First-principles data

Na3HgF6 (space group No. 146), at 16 GPa
functional: GGA-PBEsol
average volume per atom: 11 Å3/atom

Bi2S3 (space group No. 167)
functional: HSE
average volume per atom: 28 Å3/atom
lab value: Bi2S3 (Pnma): volume = 24.91 Å³/atom (diffraction)

Ba2Sr2Ti2Te7Se (space group No. 1), at 2 GPa
functional: r2SCANh
calculated E_g^dir: 1.557 eV

Sc2Mn3Ir (space group R-3m)
functional: r²SCAN
remark: doubtful: it relaxed to a cell whose proportions differ from the given one's by over 8%
magnetic moment: 1.3 Bohr magnetons per atom